Computed values

r²SCAN gives ScZr2Ni [No. 63] a formation enthalpy of -0.22 eV/atom.
HSE06+D3 predicts that CCl2F2 [Fdd2] has a formation enthalpy of -1.11 eV/atom.
r²SCAN gives ScHfSb [No. 129] a formation enthalpy of -0.76 eV/atom.
r2SCAN+U predicts that 3R-copper aluminum oxide has a formation enthalpy of -2.38 eV/atom.
HSE06 gives Ga2GeO5 [No. 2] a formation enthalpy of -1.85 eV/atom.
r2SCAN+U gives Cs2NaFeF6 [No. 225] a formation enthalpy of -2.96 eV/atom.
r2SCAN+rVV10 gives Cu2HgGeTe3Se [No. 8] a formation enthalpy of -0.16 eV/atom.
Measurements on Cu2ZnSnS4 (I-4) find a formation enthalpy of -467.6 kJ/mol. HSE06 gives wurtzite-stannite CZTS a formation enthalpy of -0.58 eV/atom.